Computed values

When V8Sn in R-3 is calculated with DFT (PBEsol), the calculated VBM–CBM gap is 0.00 eV.
When Pb2Ti3O8 in C2/m, No. 12 is calculated with DD-r2SCANH with spin-orbit coupling, the calculated VBM–CBM gap is 3.26 eV.
When In2TiF6 in P-3m1, No. 164 is calculated with HSE06+D3, the calculated VBM–CBM gap is 4.64 eV.
We ran hybrid DFT (HSE06) on Li2HgSiO4 in I-42m and found that its calculated VBM–CBM gap is 2.81 eV.
We ran DFT (r2SCAN) on Co8GaGe7 in R3, No. 146 and found that its calculated VBM–CBM gap is 0.00 eV.
When LiLaW2O8 in P-1 is calculated with r2SCANh, the calculated VBM–CBM gap is 4.88 eV.
We ran G0W0 with spin-orbit coupling on Ca3SnN3 in R-3 and found that its calculated VBM–CBM gap is 1.97 eV.
When Na2Mn3O7 in P-1 is calculated with hybrid DFT (HSE06), the calculated VBM–CBM gap is 3.45 eV.
We ran hybrid DFT (HSE06) on NaSbI4 in C2/m, No. 12 and found that its calculated VBM–CBM gap is 2.02 eV.
When defect chalcopyrite cadmium indium telluride in I-4, No. 82 is calculated with DD-RSH-CAM with spin-orbit coupling, the calculated VBM–CBM gap is 1.63 eV. When it is measured, the band gap is 1.15 eV (indirect).
We ran DFT (r2SCAN) on ScCrTeO6 in P-31c, No. 163 and found that its calculated VBM–CBM gap is 2.36 eV.
We ran HSEsol on Mg5Te4S in I-4m2, No. 119 and found that its calculated VBM–CBM gap is 2.99 eV.
We ran DFT (r2SCAN) on TmTa3C4 in Cmmm, No. 65 (remark: 4f levels left out) and found that its calculated VBM–CBM gap is 0.00 eV.
When Mg2InPN4 in Pmn21, No. 31 is calculated with hybrid DFT (HSE06), the calculated VBM–CBM gap is 3.22 eV.
When BaCuScS3 in Cmcm, No. 63 is calculated with an optimally tuned hybrid with spin-orbit coupling, the calculated VBM–CBM gap is 2.16 eV. When BaCuScS3 (Cmcm) is measured, the band gap is 2.06 eV (powder, diffuse reflection spectroscopy).
When Bi2O2(SO4) in P21/c, No. 14 is calculated with hybrid DFT (HSE06), the calculated VBM–CBM gap is 4.52 eV.
We ran hybrid DFT (HSE06) on AgCu2AsS4 in Pmn21, No. 31 and found that its calculated VBM–CBM gap is 1.55 eV.
We ran DD-RSH-CAM with spin-orbit coupling on BaBS3 in P1, No. 1 and found that its calculated VBM–CBM gap is 3.33 eV.
When LiLuTe2 in P3m1, No. 156 is calculated with hybrid DFT (HSE06), the calculated VBM–CBM gap is 2.08 eV.
We ran DD-RSH-CAM with spin-orbit coupling on CaGe2O5 in P-1 and found that its calculated VBM–CBM gap is 6.35 eV.
When zinc monosulfide in R3m, No. 160 is calculated with hybrid DFT (HSE06), the calculated VBM–CBM gap is 3.44 eV. In experiments on ZnS (phase not stated), the band gap is 3.68 eV (bulk, approximate value).
When Hf(CN2)2 in Pbcn is calculated with hybrid DFT (HSE06), the calculated VBM–CBM gap is 3.85 eV.
When Ca2Sn3O8 in C2/m, No. 12 is calculated with DD-r2SCANH with spin-orbit coupling, the calculated VBM–CBM gap is 5.77 eV.
We ran DFT (r2SCAN) on Pd4Cu5Sb in P-1, No. 2 and found that its calculated VBM–CBM gap is 0.00 eV.